First-principles data

DFT-r2SCAN gives a 2D form of beta-lead monoxide (Pbcm, #57) (2-layer) an ionization potential of 4.9 eV.

DFT-PBEsol predicts that rhombohedral CoCu (R3̄m, #166) (remark: without LO-TO splitting) has a highest zone-center phonon frequency of 287 cm⁻¹.

DFT-PBEsol predicts that NaGaGe₂O₆ pyroxene has a density of 4.823 g/cm³, a mean distance to the nearest neighbour of 1.831 Å, a lattice constant a of 9.981 Å, a lattice constant b of 8.818 Å, a lattice constant c of 5.482 Å and a β of the conventional cell of 107.6 °. Experiment gives it a = 9.928, b = 8.855, c = 5.468 Å (single crystal, 293 K, single-crystal X-ray diffraction, on the paper's own axes).

DFT-PBE predicts that the (101̄0) face of hexagonal ferrous selenide (P6₃mc, #186) (film thickness 6.8 Å) (remark: not the ground state) has a surface energy of -0.4 J/m².

optB86b-vdW gives Mg substituting for Na in NaLiPt4 (F-43m) (1 in 4) a density of states within about 0.4 eV of the Fermi level of 0.381 states/eV per atom.

RPBE predicts that rocksalt zinc(II) oxide (Fm3̄m, #225) has a highest zone-centre vibration of the computed cell of 445.5 cm⁻¹.

optB86b-vdW gives a 2D form of trigonal bismuth iodide (P3̄1m, #162) (1L) an electron affinity of 4.0 eV.

DFT-r2SCAN predicts that cubic indium germanate (Fd3̄m, #227) has a theoretical widest gap near the Fermi level of 2.066 eV and a theoretical gap between filled and empty levels of 2.066 eV. In experiments on In2Ge2O7 (C2/m), the band gap is 4.43 eV.

rev-vdW-DF2 gives Sc2InAlN4 (Pmm2) a hole mass (harmonic mean over directions) of 0.577 m_e.

DFT-r2SCAN predicts that orthorhombic Sn₂Ge₂Hf₃SiO₁₆ (Pmm2, #25) has a volume of 11 Å³ per atom.

PBE+D3(BJ) gives a 2D form of monoclinic HfTiS₂Se₂ (Pm, #6) (1L) a work function of 5.4 eV.

DFT-r2SCAN gives a neutral vacant hafnium site (Va_{Hf}) in orthorhombic ordered Hf₀.₂₅Zr₀.₇₅N (Imm2, #44) (supercell size: 32 atoms, reference: pure elements) a formation energy of 4.2 eV.

WC predicts that the (010) face of monoclinic lead(II) sulfite (P2₁/m, #11) (film thickness 8.0 Å) (remark: doubtful: it includes the strain energy of another functional's geometry) has a surface energy of 0.6 J/m².

PET-OMAD-S (machine-learned potential) predicts that Nb2As3P (Cm) has a bulk modulus of 129 GPa.

r²SCAN+rVV10 predicts that Bi substituting for Te (4-fold site) in NaAlTe2 (Amm2) (1 in 18) has a density of states within about 0.4 eV of the Fermi level of 0.341 states/eV per atom.

DFT-PBE predicts that a neutral vacant hafnium site (Va_{Hf}) in a sheet of hafnium diselenide (biaxially strained in plane by +1%, supercell of 36 atoms, hafnium-rich) (remark: doubtful: it includes the strain energy of another functional's geometry) has a formation energy of 6.9 eV.

rigid-ion Morse (force field) gives the (001) surface of karrooite (MgTi2O5) (Cmcm) (15.0 Å film) a surface energy of 1.4 J/m².

DFT (LDA) gives a sheet of MoSSe (P-3m1) (1 layer) (remark: doubtful) an electron affinity of 3.9 eV.

DFT-PBEsol predicts that the (101̄0) face of hexagonal cobalt(II) telluride (P6₃/mmc, #194) (film thickness 13.3 Å) has a work function of 4.6 eV.

DFT (LDA) gives P substituting for S in a sheet of Pt3SSe5 (1 in 4) (remark: doubtful) an ionization potential of 5.7 eV.

DFT-r2SCAN gives the (112̄0) face of hexagonal SrAgAs (P6₃/mmc, #194) (film thickness 4.4 Å) (remark: doubtful: it includes the strain energy of another functional's geometry) a surface energy of 0.9 J/m².

PBE+D3(BJ) gives a 2D form of monoclinic ordered Hf₀.₅Zr₀.₅S₂ (C2/m, #12) (1L) an electron affinity of 5.3 eV.

DFT-PBE predicts that a neutral chromium-on-magnesium antisite defect (Cr_{Mg}) in magnesiochromite (magnesium chromite) (simulation box of 28 atoms) (remark: not the ground state) has a net spin moment of the cell of 28 μB and a largest spin moment on one atom of 2.907 μB.

MACE-MPA-0 (machine-learned potential) gives Mg2GeSiO6 (R3) a volume of 10 Å³ per atom.

DFT-PBE predicts that the (010) face of orthorhombic Cs₃OCl (Pnma, #62) (film thickness 4.5 Å) has an ionization potential of 2.2 eV.

rev-vdW-DF2 gives vulcanite copper(II) telluride a density of states within about 0.2 eV of the Fermi level of 0.361 states/eV per atom and a mean Fermi velocity of 7.096 10⁵ m/s.

PET-OMAD-S (machine-learned potential) gives monoclinic ordered Cd₀.₂₅Mg₀.₇₅Te (Pm, #6) an elastic Debye temperature of 171.3 K.

PET-OMat-S (machine-learned potential) gives monoclinic HfGe₂Si₃N₈ (Pm, #6) (remark: doubtful: the cell and its end members may not have kept one structure) an energy of mixing from Ge3Si3N8 and Hf3Si3N8 in the Pm structure of 51.03 meV/atom.

HSE06@PBE gives the (010) face of orthorhombic bismuth selenochloride (Pnma, #62) (film thickness 8.3 Å) a theoretical smallest direct gap of 2.838 eV.

DFT-PBE gives the (11-20) surface of CrMoCN (P-6m2) (5.5 Å film) (remark: doubtful) a density of states within about 0.2 eV of the Fermi level of 0.865 states/eV per atom.

r²SCAN+D3(BJ) gives a 2D form of monoclinic NbWS₂Te₂ (Cm, #8) (2-layer) a density of states within about 0.2 eV of the Fermi level of 0.580 states/eV per atom.

DFT-PBEsol gives orthorhombic ordered Mg₀.₂₅Zn₀.₇₅O (Amm2, #38) a lattice constant a of 3.236 Å, a lattice constant b of 6.451 Å and a lattice constant c of 9.079 Å.